Calculated properties

formula; space group; case; theory; remark; result; observed
Ge13Si; R3m; -; DFT (r2SCAN); -; "theoretical widest gap near the Fermi level 0.471 eV; theoretical gap between filled and empty levels 0.471 eV"; -
orthorhombic SiSe2; Ibam; -; PBE+D3(BJ); -; "theoretical widest gap near the Fermi level 1.467 eV; theoretical gap between filled and empty levels 1.467 eV"; SiSe2 (phase not stated): band gap 2.4 eV
Hg2Zn3S4Se; Cm; -; HSE06@PBE; -; "theoretical widest gap near the Fermi level 1.507 eV; theoretical gap between filled and empty levels 1.507 eV"; -
stannite Cu2HgGeS4; I-42m; neutral Ge-on-Hg antisite, under +1.5% of biaxial strain in the (001) plane, 32-atom cell; HSE06+D3(BJ)-ATM; -; "theoretical widest gap near the Fermi level 0.516 eV; theoretical gap between filled and empty levels 0.516 eV"; undoped Cu2HgGeS4 (high-temperature orthorhombic, Pmn21): band gap 1.6 eV
Li3Cl2Br; P3m1; -; hybrid DFT (HSE06); -; "theoretical widest gap near the Fermi level 6.259 eV; theoretical gap between filled and empty levels 6.259 eV"; -
MgZn4O5; R-3m; -; DFT-LDA; -; "theoretical widest gap near the Fermi level 1.085 eV; theoretical gap between filled and empty levels 1.085 eV"; Mg0.2Zn0.8O (wurtzite, P63mc): band gap 3.58 eV (film, 300 K, UV-Vis transmittance and reflectance)
NiO; R-3m; Au substituting for Ni, 1 in 14; PBE+U; -; "theoretical widest gap near the Fermi level 1.086 eV; theoretical gap between filled and empty levels 0.000 eV"; undoped NiO (R-3m): band gap 4.0 eV (powder, O K-edge x-ray emission and absorption)
InGaN2; R3m; neutral N vacancy (next to 3 Ga and 1 In), 28-atom cell; DFT-LDA; -; "theoretical widest gap near the Fermi level 1.446 eV; theoretical gap between filled and empty levels 0.000 eV"; In0.5Ga0.5N (alloy, wurtzite, P63mc): band gap 1.75 eV (film, 295 K, optical absorption)
CdI2-type MgI2; P-3m1; Se substituting for I, 1 in 18; HSEsol; -; "theoretical widest gap near the Fermi level 3.023 eV; theoretical gap between filled and empty levels 1.386 eV; net spin moment of the cell 1 μB; largest spin moment on one atom 0.460 μB"; -
SnSi5N8; Pm; -; B3LYP; -; "theoretical widest gap near the Fermi level 4.912 eV; theoretical gap between filled and empty levels 4.912 eV"; -
Ga2SeS; -; two-dimensional structure; DFT (PBEsol); -; "theoretical widest gap near the Fermi level 2.146 eV; theoretical gap between filled and empty levels 2.146 eV"; -
MgCd2Zn3O6; C2; neutral native cadmium interstitial, 36-atom supercell; PBE+D3(BJ); -; "theoretical widest gap near the Fermi level 0.281 eV; theoretical gap between filled and empty levels 0.061 eV"; -
HgZnS2; P63mc; -; RPBE; -; "theoretical widest gap near the Fermi level 0.786 eV; theoretical gap between filled and empty levels 0.786 eV"; -
GeS; -; two-dimensional structure; DFT (PBE); -; "theoretical widest gap near the Fermi level 1.782 eV; theoretical gap between filled and empty levels 1.782 eV"; -
tetragonal Sr2NiMoO6; -; copper atom occupying a nickel lattice site, 1 of 4 replaced; B3LYP; -; "theoretical widest gap near the Fermi level 2.265 eV; theoretical gap between filled and empty levels 2.265 eV; net spin moment of the cell 6.998 μB; largest spin moment on one atom 1.687 μB"; Sr2NiMoO6 (I4/m): band gap 2.1 eV (nanostructure, optical absorption)
Tl3Al3P3SbAs2; P31m; neutral As vacancy, 36-atom cell; HSEsol; doubtful: the step to a band edge, which was taken from another method's bands, may not hold here; "theoretical widest gap near the Fermi level 0.628 eV; theoretical gap between filled and empty levels 0.000 eV"; -